Simulation summary

Q: What does r2SCAN with independent particles and HSE06's gap give for TiBaOF₄ (space group Pbcm) (gap: HSE06, wavelength: 589, thickness: 500)?
A: The spread in the absorption edge across light polarizations is 0.63 eV, the absorption coefficient at 589 nm is 0.00 per μm, the theoretical maximum solar cell efficiency for a film 500 nm thick is 0.0 %, the independent-particle electronic dielectric constant is 2.93 and the V-number is 37.8.

Q: What does r2SCAN with independent particles and HSE06's gap give for Hg2CdTe3 (space group Cc)?
A: The spread in the absorption edge across light polarizations is 0.00 eV, the independent-particle electronic dielectric constant is 10.38, the theoretical maximum solar cell efficiency for a film 500 nm thick is 17.7 % and the absorption coefficient at 589 nm is 12.08 per μm.

Task: estimate the r2SCAN with independent particles and HSE06's gap result for CuAu-ordered GaAlAs2 (space group P-4m2).
Answer: spread in the absorption edge across light polarizations 0.04 eV, independent-particle electronic dielectric constant 9.20, theoretical maximum solar cell efficiency for a film 500 nm thick 21.5 % and absorption coefficient at 589 nm 2.42 per μm

Task: estimate the r2SCAN with independent particles and HSE06's gap result for rhombohedral LaAlO3 (space group R-3c) (gap: HSE06, wavelength: 589, thickness: 500).
Answer: spread in the absorption edge across light polarizations 0.08 eV, absorption coefficient at 589 nm 0.00 per μm, theoretical maximum solar cell efficiency for a film 500 nm thick 0.0 %, independent-particle electronic dielectric constant 4.07 and V-number 47.4
Measurements on LaAlO3 (R-3c) find an electronic permittivity of 4.51 (perovskite, single crystal, FTIR reflectivity with factorized TO-LO fit).

Task: estimate the r2SCAN+U with independent particles and r2SCAN+U's gap result for V₂TiO₄ (space group P1̄).
Answer: spread in the absorption edge across light polarizations 1.16 eV, independent-particle electronic dielectric constant 9.09, absorption coefficient at 589 nm 9.80 per μm and theoretical maximum solar cell efficiency for a film 50 nm thick 12.6 %

Q: What does r2SCAN with independent particles and HSE06's gap give for SnSr₂ (space group Pnma)?
A: The spread in the absorption edge across light polarizations is 0.41 eV, the independent-particle electronic dielectric constant is 14.37, the theoretical maximum solar cell efficiency for a film 500 nm thick is 2.8 % and the absorption coefficient at 589 nm is 53.47 per μm.

Task: estimate the r2SCAN with independent particles and HSE06's gap result for Hg₂GeO₄ (space group Pnma) (gap: HSE06, wavelength: 589, thickness: 500).
Answer: spread in the absorption edge across light polarizations 0.18 eV, absorption coefficient at 589 nm 5.34 per μm, theoretical maximum solar cell efficiency for a film 500 nm thick 21.0 % and independent-particle electronic dielectric constant 4.27

Task: estimate the r2SCAN+U with independent particles and r2SCAN+U's gap result for W₂Y₂O₇ (space group C2/m).
Answer: spread in the absorption edge across light polarizations 0.18 eV, independent-particle electronic dielectric constant 5.24, absorption coefficient at 589 nm 7.24 per μm and theoretical maximum solar cell efficiency for a film 30 nm thick 8.0 %

Q: What does r2SCAN+rVV10 with independent particles and HSE06's gap give for Ag2HgSiO4 (space group Fmm2)?
A: The spread in the absorption edge across light polarizations is 0.32 eV, the independent-particle electronic dielectric constant is 4.48, the theoretical maximum solar cell efficiency for a film 500 nm thick is 20.5 % and the absorption coefficient at 589 nm is 3.69 per μm.

Q: What does r2SCAN+rVV10 with independent particles and HSE06's gap give for ZnCuKTe₂ (space group I4̄m2)?
A: The spread in the absorption edge across light polarizations is 0.06 eV, the independent-particle electronic dielectric constant is 6.78, the theoretical maximum solar cell efficiency for a film 500 nm thick is 13.3 % and the absorption coefficient at 589 nm is 0.44 per μm.

Q: What does r2SCAN+U with independent particles and r2SCAN+U's gap give for VTaO₄ (space group I4₁md)?
A: The spread in the absorption edge across light polarizations is 0.17 eV, the independent-particle electronic dielectric constant is 6.04, the absorption coefficient at 589 nm is 1.27 per μm and the theoretical maximum solar cell efficiency for a film 30 nm thick is 7.0 %.

Q: What does r2SCAN with independent particles and HSE06's gap give for SnTi₂O₆ (space group P3̄1m) (gap: HSE06, wavelength: 193, thickness: 500)?
A: The spread in the absorption edge across light polarizations is 0.02 eV, the absorption coefficient at 193 nm is 73.52 per μm, the theoretical maximum solar cell efficiency for a film 500 nm thick is 0.0 %, the independent-particle electronic dielectric constant is 5.12 and the V-number is 20.7.